Calculated properties

| formula | symmetry | system | method | remark | result | observed |
|---|---|---|---|---|---|---|
| CaMg7SeSTe6 | Pm | - | DFT (PBEsol) | - | bulk modulus 38 GPa | - |
| Mg4ZnCdS6 | C2/m | - | r2SCAN meta-GGA | without LO-TO splitting | highest optical phonon frequency at Γ 379 cm-1 | - |
| GeSi3C3Sn | Amm2, no. 38 | - | DFT (PBEsol) | - | cell volume per atom 13.9 Å³ per atom | - |
| delta′-niobium nitride | P6_3/mmc, no. 194 | - | r2SCAN meta-GGA | - | ρ(300 K) 18.0 uOhm cm | NbN (fcc, Fm-3m): resistivity = 78 μΩ cm |
| Rb3Tl2InO6 | C2/m, no. 12 | - | r2SCAN meta-GGA | - | mass density 7.404 g/cm^3; mean NN distance 2.398 Å; unit-cell parameter a 5.952 Å; b lattice parameter 10.31 Å; c-axis lattice parameter 6.700 Å; β angle of the conventional unit cell 107.2 degrees | - |
| Al2BP2As | I-4m2 | - | r2SCAN+D3(BJ) | - | electron band mass 0.34 m0 | - |
| calcium fluoride | Pnnm, no. 58 | - | DFT-LDA | - | formation energy from the elements -4.09 eV atom⁻¹ | CaF2 (Fm-3m): formation enthalpy = -1228 kJ/mol (quoted from a thermochemical compilation) |
| Y2Ga2AlSb5 | R3m, no. 160 | - | HSE06 hybrid DFT | - | computed minimum direct band gap 0.901 eV | - |
| Cu2In3 | P-3m1 | - | MACE-MPA-0 (machine-learned potential) | - | lowest zone-centre optic mode frequency (negative when imaginary) 61.56 cm-1 | - |
| MgCdZn2TeS3 | Cm | - | DFT (PBEsol) | - | electron band mass 0.16 m0 | - |
| cubic antiperovskite Ca3AuN | - | - | HSE06 hybrid DFT | - | density of electronic states g(E) within roughly 0.2 eV on either side of the Fermi level 0.439 states/eV per atom | - |
| BaLuPd2P2 | P-3m1, no. 164 | - | PET-OMat-S (machine-learned potential) | without LO-TO splitting | highest optical phonon frequency at Γ 292 cm-1 | - |
| Bi2Se2Te | Immm, no. 71 | - | r2SCAN meta-GGA | - | formation energy from the elements -0.29 eV atom⁻¹ | Bi2Se2Te (R-3m): formation enthalpy = -128 kJ/mol |
| GaSbO4 | P21/c | - | HSE12s | - | cell volume per atom 10.6 Å³ per atom | - |
| Na2TaBiO6 | R3, no. 146 | at p = 2 GPa | DFT-LDA | - | computed minimum direct band gap 1.894 eV | - |
| NS2O | P-1, no. 2 | - | rMS-RPBEl | - | computed minimum direct band gap 2.558 eV | - |